Calculated properties

CeRu2P2 (space group No. 139), S_P, site fraction 1/10 by r2SCAN => length of lattice vector a 4.003 Å, lattice constant c 10.42 Å, average distance from the dopant site to its 5 nearest neighbors 2.471 Å, per-atom volume change ΔV/V0 4.248 %
W3MoSe6Te2 (space group Imm2) by r²SCAN+rVV10 => length of lattice vector a 3.358 Å, length of lattice vector b 27.11 Å, lattice constant c 5.806 Å
SiGe (space group No. 51), Sb_Si, site fraction 1/16 by r2SCAN => length of lattice vector a 3.939 Å, length of lattice vector b 3.940 Å, lattice constant c 5.586 Å, average distance from the dopant site to its 4 nearest neighbors 2.607 Å, per-atom volume change ΔV/V0 1.619 %
SnI2O6F2 (space group No. 4) by r²SCAN+D3(BJ) => length of lattice vector a 5.435 Å, length of lattice vector b 9.927 Å, lattice constant c 6.179 Å; vs experiment: a = 5.436, b = 9.91, c = 6.281 Å (293 K, X-ray diffraction, on the paper's own axes)
BaMg6Ag4 (space group No. 187) by r2SCAN => length of lattice vector a 7.914 Å, lattice constant c 4.603 Å, crystal density 4.753 g cm⁻³, average nearest-neighbor distance ⟨dNN⟩ 2.875 Å, mean separation ⟨d⟩ between silver and its 8 closest neighbors 2.885 Å
stannite Ag2CdGeSe4 by r2SCAN => length of lattice vector a 5.895 Å, lattice constant c 12.18 Å
SnSb2Te4 (space group No. 166), Re_Sb, site fraction 1/8 by r²SCAN+rVV10 => length of lattice vector a 4.323 Å, lattice constant c 40.94 Å, average distance from the dopant site to its 6 nearest neighbors 2.727 Å, per-atom volume change ΔV/V0 -3.166 %
LuTaO4 (space group C2/m), S substituting for O (next to 1 Lu and 2 Ta), 1 in 24 by HSE06 => length of lattice vector a 13.67 Å, length of lattice vector b 3.938 Å, lattice constant c 7.059 Å, average distance from the dopant site to its 3 nearest neighbors 2.475 Å, per-atom volume change ΔV/V0 2.502 %
Zr3SiO8 (space group No. 121), S_O (4-fold site), site fraction 1/32 by HSE06 => length of lattice vector a 5.003 Å, lattice constant c 10.48 Å, mean nearest-neighbor distance dNN of the dopant site 2.176 Å, per-atom volume change ΔV/V0 2.701 %
Ir5Pd (space group No. 164), Pt_Pd, doped with 11.1% platinum by r2SCAN => length of lattice vector a 2.729 Å, lattice constant c 13.38 Å, average distance from the dopant site to its 12 nearest neighbors 2.749 Å, per-atom volume change ΔV/V0 0.033 %
Y2VO5 (space group C2/c), Sb substituting for V, 1 in 4 by r2SCAN => length of lattice vector a 15.15 Å, length of lattice vector b 6.796 Å, lattice constant c 10.43 Å, average distance from the dopant site to its 4 nearest neighbors 2.169 Å, per-atom volume change ΔV/V0 1.150 %
Fe4TiSi3 (space group No. 123), Sb_Si (site 3 of 3), site fraction 1/12 by r2SCAN => length of lattice vector a 3.968 Å, lattice constant c 5.585 Å, average distance from the dopant site to its 8 nearest neighbors 2.462 Å, per-atom volume change ΔV/V0 2.835 %
Cd4ZnS4Se (space group No. 44) by HSE06 => length of lattice vector a 4.120 Å, length of lattice vector b 4.121 Å, lattice constant c 29.38 Å, crystal density 4.808 g cm⁻³, average nearest-neighbor distance ⟨dNN⟩ 2.509 Å, minimum interatomic distance 2.397 Å
V6WMo (space group No. 38) by r2SCAN => length of lattice vector a 4.321 Å, length of lattice vector b 6.061 Å, lattice constant c 8.456 Å
Rb3AlF6 (space group No. 87) by PBEsol => length of lattice vector a 6.196 Å, lattice constant c 8.979 Å
Rb3BiF6 (space group R3) by r2SCAN => length of lattice vector a 6.829 Å, lattice constant c 16.31 Å
Cd2Zn5Te7 (space group R3m) by r2SCAN => length of lattice vector a 4.403 Å, lattice constant c 76.03 Å
BaYCuSe3 (space group No. 11) by PBEsol => length of lattice vector a 8.697 Å, length of lattice vector b 4.097 Å, lattice constant c 9.097 Å, crystal density 5.602 g cm⁻³, average nearest-neighbor distance ⟨dNN⟩ 2.709 Å, β angle of the conventional unit cell 105.6 degrees
Cd2Zn3Se5 (space group No. 8) by r2SCAN => length of lattice vector a 7.145 Å, length of lattice vector b 20.84 Å, lattice constant c 4.119 Å
WMo2Al (space group P42/mmc) by r2SCAN => length of lattice vector a 4.935 Å, lattice constant c 4.997 Å
Y3Ag2Al (space group No. 12) by r2SCAN => length of lattice vector a 8.853 Å, length of lattice vector b 5.122 Å, lattice constant c 6.316 Å, crystal density 5.907 g cm⁻³, average nearest-neighbor distance ⟨dNN⟩ 3.084 Å, mean separation ⟨d⟩ between aluminum and its 14 closest neighbors 3.316 Å
Ti5Si3 (space group P63/mcm), Nb substituting for Ti (15-fold site), 10% Nb by r2SCAN => length of lattice vector a 7.461 Å, lattice constant c 5.106 Å, average distance from the dopant site to its 15 nearest neighbors 3.001 Å, per-atom volume change ΔV/V0 0.217 %
Cs2TlVSe4 (space group No. 121) by r2SCAN => length of lattice vector a 8.604 Å, lattice constant c 7.785 Å
PrNi4Cd (space group No. 216), Hg_Cd, site fraction 1/4 by PBEsol => length of lattice vector a 6.959 Å, average distance from the dopant site to its 16 nearest neighbors 2.922 Å, per-atom volume change ΔV/V0 0.176 %
Be2H3BO5 (space group No. 1) by r²SCAN+D3(BJ) => length of lattice vector a 4.412 Å, length of lattice vector b 4.426 Å, lattice constant c 5.246 Å
Y8PtGe3Te4 (space group R-3m), La substituting for Y (next to 3 Ge and 3 Te), 1 in 16 by r2SCAN => length of lattice vector a 8.486 Å, lattice constant c 21.46 Å, average distance from the dopant site to its 6 nearest neighbors 3.110 Å, per-atom volume change ΔV/V0 1.185 %
WPd4 (space group R-3m) by r2SCAN => length of lattice vector a 2.771 Å, lattice constant c 33.94 Å
Au5Ag2Zn5 (space group No. 12) by r2SCAN => length of lattice vector a 11.93 Å, length of lattice vector b 3.884 Å, lattice constant c 9.312 Å
Ge4SSe3, Sb_Ge (site 1 of 3) in a sheet, site fraction 1/16 by PBEsol => length of lattice vector a 7.781 Å, length of lattice vector b 8.226 Å, thickness excluding van der Waals radii 2.713 Å, average distance from the dopant site to its 3 nearest neighbors 2.736 Å, areal strain based on area per atom 1.026 %
LaRu2P2 (space group No. 139) by PBEsol => length of lattice vector a 4.013 Å, lattice constant c 10.59 Å, crystal density 7.848 g cm⁻³, average nearest-neighbor distance ⟨dNN⟩ 2.494 Å, minimum interatomic distance 2.317 Å; vs experiment: a = 4.025, c = 10.662 Å (ThCr2Si2-type tetragonal, powder X-ray diffraction)
layered hexagonal MgMoN2, Sr_Mg, site fraction 1/8 by r2SCAN => length of lattice vector a 2.938 Å, lattice constant c 10.75 Å, average distance from the dopant site to its 6 nearest neighbors 2.343 Å, per-atom volume change ΔV/V0 4.160 %
SnGe2Si5 (space group Amm2) by r2SCAN => length of lattice vector a 3.972 Å, length of lattice vector b 7.987 Å, lattice constant c 11.29 Å